Calculated properties

TaWCu<sub>2</sub>Rh<sub>2</sub> (Imm2, orthorhombic) by r2SCAN meta-GGA → density 13.78 g/cm³, mean distance to the nearest neighbour 2.540 Å, lattice constant a 4.704 Å, lattice constant b 5.158 Å, lattice constant c 6.928 Å, mean distance from the Ta site to its 16 nearest neighbours 2.919 Å
Ti<sub>3</sub>Co<sub>4</sub>Pt (R-3m, rhombohedral) by DFT (PBEsol) → formation energy -0.48 eV/atom
Cd<sub>2</sub>HgZnS<sub>4</sub> (Pm, monoclinic), -1.5% isotropic strain within the (001) plane by HSE06@PBE → computed smallest direct gap 1.724 eV
C<sub>7</sub>H<sub>6</sub>N<sub>2</sub> (P2<sub>1</sub>, monoclinic), external pressure of 1.5 GPa by r2SCAN+D3(BJ) → volume 8.5 Å³/atom; vs observed: C7H6N2 (P21) at ambient pressure: volume = 9.55 Å³/atom (110 K, diffraction)
RbSnBi (P6<sub>3</sub>mc, hexagonal) by SevenNet-0 (machine-learned potential) (remark: without LO-TO splitting) → highest zone-center phonon frequency 115 cm-1
NaPbCoH<sub>6</sub> (F-43m, cubic) by MACE-MPA-0 (machine-learned potential) → lowest optical phonon at the zone centre (negative if imaginary) 76.47 cm⁻¹
antimony sulfide (Sb<sub>2</sub>S<sub>3</sub>) (R-3c, rhombohedral) by GLLB-SC → hole mass (harmonic mean over directions) 0.977 m_e
Hf2Zr2NbN5 (R-3m), on the lattice of Hf2Ti2NbN5 by r2SCAN+SOC (remark: doubtful) → density of states within about 0.2 eV of the Fermi level 0.337 states/eV per atom
SbSe2 (C2/m), +3% biaxial strain in the (001) plane by HSE06+D3 → longest distance from Sb to its first shell of neighbours 2.901 Å, strain normal to the (001) plane -1.489 %
PdCu<sub>4</sub>Ni<sub>2</sub> (P-1, triclinic) by DFT (PBEsol) → density of states within about 0.2 eV of the Fermi level 0.757 states/eV per atom, shear modulus (Hill average) 67.50 GPa, Young's modulus (Hill average) 181.1 GPa, Poisson's ratio (Hill average) 0.342, longitudinal speed of sound in a polycrystal 5.342 km/s, transverse speed of sound in a polycrystal 2.619 km/s
SrCuCl<sub>4</sub> (I4/mcm, tetragonal) by r2SCANh → largest spin moment on one atom 0.603 μB
Mn5CoNi (R3m), +2% biaxial strain in the (0001) plane, other dimensions held by HSE06 hybrid DFT → density of states within about 0.2 eV of the Fermi level 0.780 states/eV per atom, energy relative to the unstrained cell 17.32 meV/atom, mean in-plane stress, positive in tension 13.20 GPa
CsYHgSe<sub>3</sub> (Cmcm, orthorhombic), under uniaxial strain of +1.5% in the [010] direction by vdW-DF-C09 → computed band gap 1.48 eV; vs observed: unstrained CsYHgSe3 (orthorhombic, Cmcm): band gap = 2.54 eV (single crystal, (001) face, measured on (001) crystal face)
SrFeAl<sub>2</sub> (Cmcm, orthorhombic) by DFT (PBEsol) (remark: not the ground state) → formation energy -0.09 eV/atom
NaLiZnTe<sub>2</sub> (P3m1, trigonal), +3% isotropic strain within the (0001) plane by ωB97X → computed smallest direct gap 5.597 eV
Mg<sub>4</sub>HgPbSe<sub>4</sub>Te<sub>2</sub> (Cm, monoclinic), -1.5% isotropic strain within the (010) plane by r2SCAN meta-GGA → hole mass (harmonic mean over directions) 1.307 m_e, energy relative to the unstrained cell 1.808 meV/atom, mean in-plane stress, positive in tension -0.602 GPa
Ca<sub>2</sub>Ag<sub>2</sub>ZnNi<sub>7</sub> (Pm, monoclinic) by r2SCAN meta-GGA → density 7.590 g/cm³, mean distance to the nearest neighbour 2.575 Å, lattice constant a 4.925 Å, lattice constant b 4.925 Å, lattice constant c 6.964 Å, β of the conventional cell 90.13 °
Ba2NbIrO6 (Fm-3m) by BLYP → Poisson's ratio (Hill average) 0.274, longitudinal speed of sound in a polycrystal 5.803 km/s, transverse speed of sound in a polycrystal 3.238 km/s, elastic Debye temperature 442.4 K
CsKSn<sub>2</sub>As<sub>2</sub> (P3m1, trigonal) by PET-OMat-S+D3(BJ) (machine-learned potential) (remark: without LO-TO splitting) → highest zone-center phonon frequency 216 cm-1
IrPt (R-3m, rhombohedral) by MS-B86bl → computed band gap 0.00 eV
C<sub>32</sub>H<sub>16</sub>O<sub>6</sub> (P2<sub>1</sub>/c, monoclinic), external pressure of 3 GPa by r2SCAN+D3(BJ) → lattice constant a 7.078 Å, lattice constant b 6.734 Å, lattice constant c 20.19 Å, density 1.761 g/cm³, mean distance to the nearest neighbour 1.177 Å, shortest distance from C to its first shell of neighbours 1.076 Å
Cd5SeTe4 (I-4m2) by DFT (PBEsol) → bulk modulus 43 GPa
lithium orthovanadate (Li<sub>3</sub>VO<sub>4</sub>) (C2/m, monoclinic) by DFT (PBEsol) → shear modulus (Hill average) 76.30 GPa, Young's modulus (Hill average) 186.3 GPa, Poisson's ratio (Hill average) 0.221, longitudinal speed of sound in a polycrystal 7.875 km/s, transverse speed of sound in a polycrystal 4.713 km/s
WGa<sub>12</sub> (Im-3, cubic) by r2SCAN meta-GGA (remark: doubtful) → density of states within about 0.4 eV of the Fermi level 0.204 states/eV per atom